Calculated properties

## rhombohedral LiMgSeCl (space group R3m)
r2SCAN results
V/N: 24.1 Å³/atom

## CsMg4Sb3 (space group P4/mmm)
rSCAN results
effective mass of electrons: 0.35 m_0

## rhombohedral CsScSeTe (space group R3m)
r2SCAN results
crystal density: 4.895 g/cm^3
mean NN distance: 3.025 Å
unit-cell parameter a: 4.190 Å
lattice constant c: 25.74 Å
mean Sc-site bond distance (CN = 6): 2.866 Å

## cubic Ba2LuAuO6 (space group Fm-3m)
PBEsol results
effective mass of electrons: 0.42 m_0

## monoclinic TeSe3O12 (space group P2)
PBEsol results
remark: doubtful
mean clamped-ion dielectric constant: 5.053
directionally averaged long-wavelength refractive index: 2.248

## monoclinic SnPbGe4S2Te4 (space group Cm), biaxially strained by +1.5% in the (001) plane
r2SCAN results
V/N: 28.2 Å³/atom

## hexagonal KIBr2 (space group P6_3/mmc)
LDA results
V/N: 43.8 Å³/atom

## cubic NiPtGe (space group F-43m), using the PdPtGe cell parameters
WC results
magnetization M: 0.00 Bohr magnetons per atom

## triclinic BeAg2SnTe3Se (space group P1)
HSE06 results
maximum zone-centre phonon frequency ω_max of the modelled cell: 461.7 cm^-1
formation energy referenced to the I-4 phases of BeAg2SnSe4 and BeAg2SnTe4: 7.333 meV atom⁻¹

## tetragonal HfSnO4 (space group I-4m2), biaxially strained by +1.6% in the (110) plane
PBEsol results
remark: without LO-TO splitting
ω_max(Γ): 706 cm^-1

## monoclinic Ta6C5 (space group C2/m), biaxially strained by +2% in the (001) plane
HSE06 results
V/N: 12.2 Å³/atom

## tetragonal TaSiP (space group P4/nmm), using the TaSiAs cell parameters
r²SCAN+SOC results
electronic density of states near the Fermi level (within about 0.2 eV): 0.241 states/eV per atom

## orthorhombic MgZnSe2 (space group Pmc2_1)
LDA results
effective mass of electrons: 0.13 m_0

## HfZr2S6 (space group P-31m)
r²SCAN+D3(BJ) results
enthalpy of formation: -1.89 eV per atom

## alpha-Ti, biaxially strained by -2.4% in the (10-10) plane
EAM (force field) results
V/N: 17.2 Å³/atom
experiment: unstrained Ti (P63/mmc): volume = 17.66 Å³/atom (diffraction)

## orthorhombic YScB4 (space group Pmma), 2/2 SL
r2SCAN results
average nearest-neighbor distance around Y (CN = 12): 2.651 Å

## Cu2TlAlS4 (space group I-42m)
TASK results
theoretical energy gap: 0.20 eV

## tetragonal VRhZn (space group P4/nmm)
vdW-DF3-opt2 results
V/N: 13.4 Å³/atom

## tetragonal KLiZnS2 (space group I-4m2)
PBE0 results
theoretical lowest direct bandgap: 4.419 eV

## SrPtF (space group R-3m)
PET-MAD-S 1.6 (machine-learned potential) results
frequency of the lowest Γ-point optical mode (negative values denote imaginary frequencies): 68.38 cm^-1

## FeGe2 (space group I4/mcm), +2.4% biaxial strain in the (110) plane, other dimensions held
LAK results
magnetization M: 0.67 Bohr magnetons per atom

## monoclinic TeSe2 (space group C2), biaxially strained by -0.75% in the (010) plane
r²SCAN+rVV10 results
V/N: 28.7 Å³/atom

## tetragonal PtZn2Cu4 (space group I4/mmm)
r2SCAN results
ab-plane electron-phonon resistivity at room temperature: 4.048 μΩ cm
ρph(300 K) along c: 56.36 μΩ cm
electron-phonon mass enhancement parameter λ: 0.126
electron mean free path (EMFP) at room temperature: 31.76 nm

## naquite (FeSi), +3% biaxial strain in (001), no Poisson relaxation
r2SCAN results
remark: without LO-TO splitting
ω_max(Γ): 452 cm^-1
experiment: unstrained FeSi (cubic B20, P213): highest zone-centre phonon = 454 cm⁻¹ (single crystal, 4 K, far-infrared reflectivity)